## rock-salt InN (Fm-3m)
GGA-PBE results
isotropic aggregate VP: 5.878 km/s
transverse wave speed cT in a polycrystalline solid: 3.393 km/s
elastic Debye temperature θD: 473.9 K
measured: InN (P63mc): Debye temperature = 674 K (300 K)

## InSc3N4 (C2/m)
GGA-PBEsol results
directional harmonic mean hole mass ⟨1/mh*⟩⁻¹: 0.583 m_0

## Zr12MnCoTe4 (P-62m), (0001)-plane biaxial strain: +3%, cell clamped out of plane
DFT-LDA results
density of states within about 0.4 eV of the Fermi energy: 0.819 states/eV per atom
strain energy per atom: 32.56 meV/atom
average in-plane stress (σxx + σyy)/2 (tensile > 0): 8.113 GPa

## SrFe2F8 (I422)
r2SCAN meta-GGA results
largest atomic spin magnetic moment: 4.260 μ_B

## TaNb5AsP5 (Cm)
PET-MAD-S 1.6 (machine-learned potential) results
remark: without LO-TO splitting
top zone-centre optical mode: 382 cm-1

## SiC (Pmma)
GFN1-xTB (tight binding) results
remark: doubtful: it relaxed to a cell whose proportions differ from the given one's by over 8%; without LO-TO splitting
top zone-centre optical mode: 1038 cm-1
measured: SiC (3-layer polytype, F-43m): highest zone-centre phonon = 795 cm⁻¹ (Raman)

## In6P5As (P3m1)
r²SCAN+rVV10 results
average electron effective mass: 0.05 m_0

## LaCuS2 (P21/c), uniaxial [010] strain of +2%
SevenNet-0 (machine-learned potential) results
atomic volume: 21.0 Å³/atom
measured: unstrained LaCuS2 (P21/c): volume = 20.70 Å³/atom (diffraction)

## Au4InSb (F-43m), at 6 GPa
SCAN results
atomic volume: 19.2 Å³/atom

## AlB2-type ZrB2 (P6/mmm), under biaxial strain of -2.4% in the (0001) plane
rSCAN results
density of states within about 0.2 eV of the Fermi energy: 0.092 states/eV per atom
strain energy per atom: 21.83 meV/atom
average in-plane stress (σxx + σyy)/2 (tensile > 0): -14.69 GPa

## BaSrScTaO6 (P42/mmc)
GGA-PBEsol results
remark: doubtful
directional harmonic mean hole mass ⟨1/mh*⟩⁻¹: 1.253 m_0

## B3N2P (Imm2), +4.5% shear strain between [001] and [100]
GGA-PBE results
remark: without LO-TO splitting
top zone-centre optical mode: 988 cm-1

## β-Si3N4
r²SCAN+D4 results
atomic volume: 10.3 Å³/atom
measured: volume = 10.42 Å³/atom (diffraction)

## SnSi3CGe3 (Pmm2), under biaxial strain of -1.2% in the (001) plane
PBEsol+D3(BJ) results
calculated bandgap energy: 0.00 eV

## SnPt2S6 (P-31m), under biaxial strain of +1% in the (0001) plane
SevenNet-l3i5+D3(BJ) (machine-learned potential) results
strain energy per atom: 1.718 meV/atom
average in-plane stress (σxx + σyy)/2 (tensile > 0): 1.385 GPa

## CuO (P42/mmc), -2.25% biaxial strain in the (001) plane, other dimensions held
GGA-PBE results
calculated bandgap energy: 0.00 eV